Simulation summary

With r2SCAN, we obtain for Tl3VO3S (No. 173) a total magnetic moment per atom of 0.00 μ_B/atom. With optB86b-vdW, we obtain for palladium sulfite (PdSO3) (No. 11) a total magnetic moment per atom of 0.00 μ_B/atom. With r2SCAN+rVV10, we obtain for Tb2GeTe (No. 166) (remark: 4f moments left out) a total magnetic moment per atom of 0.00 μ_B/atom. With r2SCAN+rVV10, we obtain for Li2MnZr2Br12 (No. 162) (remark: the magnetic order is undecided) a total magnetic moment per atom of 0.29 μ_B/atom. With r2SCAN, we obtain for Zr2Os5IrB (No. 107) a total magnetic moment per atom of 0.00 μ_B/atom. Calculations on K5La4Si4O16F (No. 82) with r2SCAN yield a total magnetic moment per atom of 0.00 μ_B/atom. With r2SCAN+rVV10, we obtain for NaGaSe2 (Fdd2) a total magnetic moment per atom of 0.00 μ_B/atom. With r2SCAN, we obtain for Rb3YF6 (No. 146) a total magnetic moment per atom of 0.00 μ_B/atom. Calculations on Hf4CN2S2 (No. 164) with r2SCAN+rVV10 yield a total magnetic moment per atom of 0.00 μ_B/atom. Calculations on Sc2UO5F2 (No. 65) with r2SCAN yield a total magnetic moment per atom of 0.00 μ_B/atom. Calculations on Ti3IrBe3Si2 (P-62m) with r2SCAN yield a total magnetic moment per atom of 0.06 μ_B/atom. With r2SCAN, we obtain for TaIrGe (No. 216) a total magnetic moment per atom of 0.00 μ_B/atom. Calculations on SrTc2P2 (No. 139) with PBEsol yield a total magnetic moment per atom of 0.00 μ_B/atom. With r2SCAN+rVV10, we obtain for LaBiO2Se (No. 123) a total magnetic moment per atom of 0.00 μ_B/atom. Measurements on CuFeO2 (delafossite, rhombohedral, R-3m) find a saturation moment per atom of 1.25 μB (powder, in a saturating field, 8 K, pulsed-field magnetization). Calculations on 2H delafossite cuprous ferrite with r2SCAN+U yield a total magnetic moment per atom of 0.00 μ_B/atom. With r2SCAN+rVV10, we obtain for lead uranate (PbUO4) (No. 166) a total magnetic moment per atom of 0.00 μ_B/atom. Calculations on SrCa3Pt (Amm2) with r2SCAN yield a total magnetic moment per atom of 0.00 μ_B/atom. With r2SCAN, we obtain for α-beryllium sulphate a total magnetic moment per atom of 0.00 μ_B/atom. With r2SCAN, we obtain for TbNiAl (No. 189) (remark: 4f moments left out) a total magnetic moment per atom of 0.00 μ_B/atom. With r2SCAN+rVV10, we obtain for CsGa2I7 (No. 5) a total magnetic moment per atom of 0.00 μ_B/atom. Calculations on Cu2MgS2 (No. 164) with r2SCAN yield a total magnetic moment per atom of 0.00 μ_B/atom. Calculations on CoSb2O3Br2 (P-1) with r2SCAN+rVV10 yield a total magnetic moment per atom of 0.00 μ_B/atom. Calculations on Zn2SiSe4 (No. 82) with r2SCAN+rVV10 yield a total magnetic moment per atom of 0.00 μ_B/atom. Calculations on Rb3(NO2)I2 (No. 1) with r2SCAN+rVV10 yield a total magnetic moment per atom of 0.00 μ_B/atom. Calculations on Sc2InC (P63/mmc) with r2SCAN+rVV10 yield a total magnetic moment per atom of 0.00 μ_B/atom. Calculations on ordered Na0.5Li1.5ZrN2 (No. 156) with r2SCAN yield a total magnetic moment per atom of 0.00 μ_B/atom. Calculations on CsKTe3 (No. 44) with r2SCAN+rVV10 yield a total magnetic moment per atom of 0.00 μ_B/atom. With r2SCAN, we obtain for LiCu3Te2 (No. 166) a total magnetic moment per atom of 0.00 μ_B/atom. With r2SCAN+D4, we obtain for CdGa2Ge2Te2Br2 (No. 166) a total magnetic moment per atom of 0.00 μ_B/atom. With r2SCAN, we obtain for LiTaS2 (No. 11) a total magnetic moment per atom of 0.00 μ_B/atom. Calculations on Tl4Ta2S11 (No. 2) with r2SCAN+rVV10 yield a total magnetic moment per atom of 0.00 μ_B/atom. With r2SCAN+rVV10, we obtain for BeCl2 (P-4m2) a total magnetic moment per atom of 0.00 μ_B/atom.